SnNi$_2$Sb in Pmmn, No. 59
functional: DFT-PBEsol
mean density of states in a window of roughly ±0.2 eV centred on E$_F$: 0.513 states/eV per atom
Hill shear modulus: 58.87 GPa
VRH Young's modulus: 153.7 GPa
isotropic Poisson ratio (VRH): 0.306
longitudinal sound speed in the polycrystalline material: 4.867 km/s
aggregate shear-wave velocity V$_S$: 2.575 km/s

ZnTi$_2$N MAX phase, substitutional As impurity at the N site (As$_{\mathrm{N}}$), 1 of 8 replaced
functional: MACE-MPA-0 (machine-learned potential)
substitution energy E$_{sub}$: 4.87 eV

AlCu$_4$Pt$_3$ in R3m, No. 160, (11$\bar{2}$0) face, 6.8 Å slab
functional: DFT-PBEsol
work function: 4.80 eV

GaNiZr$_4$ in I422, No. 97
functional: DFT (LDA)
mean density of states in a window of roughly ±0.4 eV centred on E$_F$: 1.169 states/eV per atom

ZnAgCuSr$_2$ in Cm, No. 8
functional: MACE-MPA-0 (machine-learned potential)
bulk elastic modulus: 29 GPa

half-Heusler CdNaAs
functional: DFT-PBEsol
remark: without LO-TO splitting
highest optical phonon frequency at Γ: 206 cm^-1

Ga$_2$In$_2$N$_3$As in Cm, No. 8, (010) face, 5.1 Å slab
functional: DFT-PBEsol
valence band maximum below the vacuum level: 5.12 eV

AgRuSc$_4$ in P4/mmm, No. 123, neutral vacancy on the Sc sublattice (V$_{\mathrm{Sc}}$) (next to 4 Ag and 9 Sc), 24-atom host supercell, chemical potentials taken from the elemental phases
functional: DFT-PBEsol
ΔE$_f$: 1.43 eV

PbFrCO$_3$F in P$\bar{6}$m2, No. 187, neutral F self-interstitial (F$_{\mathrm{i}}$), 28-atom host supercell, chemical potentials taken from the elemental phases
functional: r2SCAN+rVV10
ΔE$_f$: -0.74 eV

tritin tetroxide in P2$_1$/c, No. 14
functional: mBJ
computed band-gap energy: 2.23 eV
observed: Sn3O4 (P21/c): band gap = 2.46 eV (powder, nanostructure, UV-vis diffuse reflectance)

Hf2N2Se in P63/mmc, Ge substituting for N, 1 in 16
functional: rev-vdW-DF2
net magnetic moment of the simulation cell (spin only): 0.900 μB
largest on-site spin moment: 0.159 μB

Ge$_4$C in P$\bar{1}$, No. 2
functional: DFT (LDA)
mean density of states in a window of roughly ±0.4 eV centred on E$_F$: 0.065 states/eV per atom

CsKMnCl4Br2 in I-4m2
functional: MACE-MPA-0 (machine-learned potential)
aggregate shear-wave velocity V$_S$: 1.307 km/s
elastic-constant Debye temperature T$_D$: 136.3 K

NiCoB in Fdd2, No. 43, substitutional Fe impurity at the Co site (Fe$_{\mathrm{Co}}$), 1 of 8 replaced
functional: hybrid DFT (HSE06)
remark: doubtful: it includes the strain energy of another functional's geometry
substitution energy E$_{sub}$: -1.36 eV

Pt$_6$CrNb in P4/mmm, No. 123, substitutional Mo impurity at the Cr site (Mo$_{\mathrm{Cr}}$), 1 of 4 replaced
functional: mBEEF
mean density of states in a window of roughly ±0.4 eV centred on E$_F$: 0.655 states/eV per atom
degree of spin polarisation around E$_F$: 45.70 %
net magnetic moment of the simulation cell (spin only): 13.36 μB
largest on-site spin moment: 3.726 μB

HgHI in P1, No. 1, two-dimensional crystal, N = 2 layers
functional: HSE06+D3
computed direct band gap: 2.560 eV
direction-averaged hole mass m$_h$ (harmonic mean): 3.408 m_e

Zn$_3$TiZr$_2$ in P4/mmm, No. 123
functional: vdW-DF3-opt1
mean density of states in a window of roughly ±0.2 eV centred on E$_F$: 0.359 states/eV per atom

Al$_2$SiS in I$\bar{4}$2d, No. 122, (110) face, 3.9 Å slab
functional: DFT (r2SCAN)
surface energy σ: 0.64 J/m²

GeSi$_3$ in P$\bar{4}$m2, No. 115, substitutional P impurity at the Si site (P$_{\mathrm{Si}}$) (site 3 of 4), 1 of 24 replaced
functional: DFT (LDA)
remark: doubtful: it includes the strain energy of another functional's geometry
substitution energy E$_{sub}$: 0.12 eV

Mg3Hg2Se5 in I-4m2
functional: DFT (r2SCAN)
direction-averaged hole mass m$_h$ (harmonic mean): 0.404 m_e

Mo$_2$Se$_3$Te, neutral vacancy on the Te sublattice (V$_{\mathrm{Te}}$) in a sheet, cell size N$_{atoms}$ = 36
functional: vdW-DF2
remark: doubtful
electron affinity χ: 4.79 eV

La$_4$N$_2$Se$_3$ in C2/c, No. 15, substitutional Ge impurity at the N site (Ge$_{\mathrm{N}}$), doped with 25% germanium
functional: MS-PBEl
computed largest energy gap near the Fermi level: 0.730 eV
computed E$_{LUMO}$ − E$_{HOMO}$: 0.000 eV

Pt$_3$Fe$_2$Mo in P4/mmm, No. 123, (110) face, 7.6 Å slab
functional: DFT-PBEsol
mean density of states in a window of roughly ±0.2 eV centred on E$_F$: 1.010 states/eV per atom
degree of spin polarisation around E$_F$: -24.71 %
largest on-site spin moment: 3.095 μB

Al$_2$In$_2$PSbAs$_2$ in Cmm2, No. 35
functional: DFT-PBEsol
Vickers hardness H$_V$ from an empirical formula: 4.632 GPa
longitudinal sound speed in the polycrystalline material: 4.698 km/s
aggregate shear-wave velocity V$_S$: 2.570 km/s
elastic-constant Debye temperature T$_D$: 287.3 K

Sb2OSSe in C2/m
functional: r2SCAN+D3(BJ)
heat of formation: -0.70 eV/atom

AlFe$_2$Ge in Pm$\bar{3}$m, No. 221, substitutional Ga impurity at the Ge site (Ga$_{\mathrm{Ge}}$) (site 1 of 2), 1 of 8 replaced
functional: MACE-MPA-0 (machine-learned potential)
substitution energy E$_{sub}$: -0.06 eV

AgYLaMg in P4mm, No. 99
functional: SevenNet-0 (machine-learned potential)
heat of formation: -0.21 eV/atom

Ga3PAs2 in P3m1, Te substituting for P (site 2 of 2), 25% Te
functional: DFT-PBEsol
remark: doubtful
net magnetic moment of the simulation cell (spin only): 0.217 μB
largest on-site spin moment: 0.036 μB

Pd$_3$Pt$_3$Ge$_2$Si in P$\bar{6}$, No. 174
functional: DFT (r2SCAN)
mean density of states in a window of roughly ±0.4 eV centred on E$_F$: 0.212 states/eV per atom

GaSrSiH in P3m1, No. 156, substitutional Al impurity at the Ga site (Al$_{\mathrm{Ga}}$), 1 of 9 replaced
functional: DFT (r2SCAN)
unit-cell parameter a: 4.172 Å
length of lattice vector c: 4.987 Å
ΔV/V (per-atom volumes): 0.213 %

ThNAt in P4/nmm, No. 129
functional: PET-MAD-S 1.6+D3(BJ) (machine-learned potential)
remark: without LO-TO splitting
highest optical phonon frequency at Γ: 513 cm^-1

BiAg$_2$Ca$_4$SbS$_8$ in C2/m, No. 12
functional: DFT-PBEsol
remark: doubtful
conduction-band effective mass: 0.31 m_e